Simulation summary

crystal & space group & case & theory & result & measured \\
\hline
ReMn$_2$Ga intermetallic & Fm$\bar{3}$m, No. 225 & - & HSE12 & calculated bandgap 0.00 eV & - \\
KBaP (potassium barium phosphide) & F$\bar{4}$3m, No. 216 & - & hybrid DFT (HSE06) & lowest optical-branch frequency at the BZ center (negative for an imaginary mode) 117.3 1/cm & - \\
titanium dioxide(B) & - & +1.5% strain applied along the [001] axis & DFT (PBEsol) & average volume per atom 11.9 Å3/atom & unstrained TiO2 (P42/mnm): volume = 10.41 Å³/atom (diffraction) \\
monoclinic BaCO3 & P21/m & - & MACE-MPA-0 (machine-learned potential) & formation energy from the elements -2.44 eV per atom & BaCO3 (witherite, Pnma): formation enthalpy = -1216.3 kJ/mol (298 K) \\